First-principles data

Compound; Space group; Case; experimental value; Theory; Remark; Result
HfSiO₄; C2; on the lattice of TiSiO4; unstrained HfSiO4 (amorphous): band gap 6.0 eV; PBEsol+U; -; theoretical band gap 4.8 eV
AgIn; P3m1; +1.6% uniaxial strain along [0001], other dimensions held; -; r²SCAN; -; "mean Fermi velocity 9.799 10⁵ m/s; energy relative to the unstrained cell 1.912 meV/atom; uniaxial stress, positive in tension 1.495 GPa"
KNbO3; P4mm; +2.25% biaxial strain in the (001) plane; -; PBE; -; "energy relative to the unstrained cell 12.29 meV/atom; mean in-plane stress, positive in tension 6.562 GPa"
CoIrSi₂ (cobalt iridium silicide); P2₁; -; -; WC; doubtful: it includes the strain energy of another functional's geometry; formation energy -0.6 eV/atom
NbMo₃S₈ (niobium molybdenum sulfide); Pmm2; -1.2% biaxial strain in the (010) plane; -; r2SCAN+D3(BJ); -; "density of states within about 0.4 eV of the Fermi level 0.229 states/eV per atom; energy relative to the unstrained cell 4.832 meV/atom; mean in-plane stress, positive in tension -3.422 GPa"
Sn₂Si₃CGe₄; Imm2; -; -; PBEsol; -; volume 21 Å³/atom
LaLuO₃ (lanthanum lutetium oxide); P3m1; +1.5% biaxial strain in the (0001) plane, other dimensions held; LaLuO3 (Pnma): optical gap 5.6 eV (at an unstated temperature, on a single crystal); HSE06@PBE; -; theoretical smallest direct gap 6.208 eV
Mo₆SbSe₈; R3̄; -; -; PBEsol; -; density of states within about 0.4 eV of the Fermi level 0.406 states/eV per atom
Cs₂SnPbCl₆ (cesium tin lead chloride); P4/mmm; +1% biaxial strain in the (001) plane; -; PBEsol; -; strain normal to the (001) plane -0.288 %
BaPbTi₂O₆ (barium lead titanium oxide); Pmm2; -3% biaxial strain in the (001) plane; -; PBEsol; -; "lattice constant a 3.815 Å; lattice constant b 7.615 Å; lattice constant c 4.481 Å; density 6.840 g/cm³; mean distance to the nearest neighbour 2.006 Å; shortest distance from Ba to its first shell of neighbours 2.725 Å"
alpha-CsSO₂F; -; -; -; WC; doubtful: the k-points may have missed a band edge, or a crossing of bands; electron effective mass 4.81 m_e
GaAlAs2; Cm; -; -; PET-MAD-S 1.6 (machine-learned potential); -; volume 23 Å³/atom
In4P2AsSb; Cm; -; -; PBEsol; -; lowest optical phonon at the zone centre (negative if imaginary) 36.46 cm⁻¹
ZrTaNbSi₆ (zirconium tantalum niobium silicide); P2; -; -; PBE; -; volume 15 Å³/atom
double perovskite Sr₂CuWO₆; -; -1.5% uniaxial strain along [100]; -; PBE; doubtful; "density of states within about 0.2 eV of the Fermi level 0.099 states/eV per atom; spin polarisation near the Fermi level 18.34 %"
rock salt VO; Fm3̄m; +1.5% biaxial strain in the (110) plane; -; MACE-MPA-0 (machine-learned potential); -; "energy relative to the unstrained cell 3.652 meV/atom; mean in-plane stress, positive in tension 3.649 GPa"